Gd3NiSi2 (space group Pnma) by r²SCAN -> formation energy from the elements -0.76 eV per atom
CrF4Sr (space group #140) by HSE06 -> mean atomic volume 14.9 A^3/atom; vs experiment: volume = 14.64 Å³/atom (diffraction)
Pt2MnSi (space group I4/mmm) by r²SCAN -> calculated band gap 0.00 eV
F4PtRb2 (space group #139) by PBE -> formation energy from the elements -2.10 eV per atom
Li2MgSi (space group #225) by PBE -> formation energy from the elements -0.19 eV per atom
ReO3 (space group P63/mmc) by PBE -> net spin moment 0.00 Bohr magnetons per atom
HfHgSe2 (space group #164) by HSE06 -> calculated band gap 0.74 eV
CdFeInS4 (space group P3m1) by r²SCAN -> net spin moment 0.00 Bohr magnetons per atom
AsCoMnNi (space group #129) by r²SCAN -> maximum local magnetic moment 3.65 μ_B, magnetic polarization J 1.36 T, absolute value of the spin polarization at EF 0.0 %, E(lowest non-FM order) − E(FM) 40 meV per magnetic atom
AlGaSe4Tl2 (space group #115) by r2SCAN+rVV10 -> net spin moment 0.00 Bohr magnetons per atom
CrF6Fe (space group #148) by r2SCAN+rVV10 -> mean atomic volume 11.6 A^3/atom
Cr5MnO16 (space group #2), element: Li by r2SCAN+U -> average Li binding energy at interstitial sites 4.71 eV per atom, mean lithium intercalation potential 4.71 V, volume increase of the Li-filled structure relative to the unfilled host -7.1 %, lithium atoms accommodated per host formula unit 1, energy of the Li-filled structure relative to competing phases 20 meV per atom
H4Na3Rh (space group #139) by PBE0 -> net spin moment 0.00 Bohr magnetons per atom
rutile SnO2 (space group P42/mnm) by r2SCANh -> formation energy from the elements -1.86 eV per atom; vs experiment: formation enthalpy = -581 kJ/mol (cassiterite, 298 K)
FMgSbSr (space group #129) by r²SCAN -> calculated band gap 1.54 eV
GdSSeY (space group #160) by r²SCAN -> elastic shear modulus 44 GPa, E-modulus 114 GPa